Compound; Symmetry; System; Functional; Cell volume per atom [Å^3/atom]; observed
BaB₆; #221; -; LAK; 11.3; volume 11.11 Å³/atom (diffraction)
zircon-type YVO₄; -; -; MS2; 13.3; volume 13.28 Å³/atom (diffraction)
Tl2CdSnSe4; I-42m; -; revPBE+D3; 27.1; -
RbSc(SeO₃)₂; #186; -; vdW-DF2; 17.6; volume 16.57 Å³/atom (298 K, diffraction)
Pd2Ga; Pnma; -; r2SCAN; 14.6; volume 14.43 Å³/atom (295 K, diffraction)
B2 GdRh; -; -; r2SCAN; 20.6; volume 20.27 Å³/atom (diffraction)
hexagonal PtPb; -; -; PET-OMat (a learned potential that was trained on PBE), at its own relaxed structure and not DFT's; 23.2; volume 21.49 Å³/atom (diffraction)
rock salt TmTe; #225; 4f electrons not frozen in the core; PBEsol+U; 30.8; volume 27.67 Å³/atom (diffraction)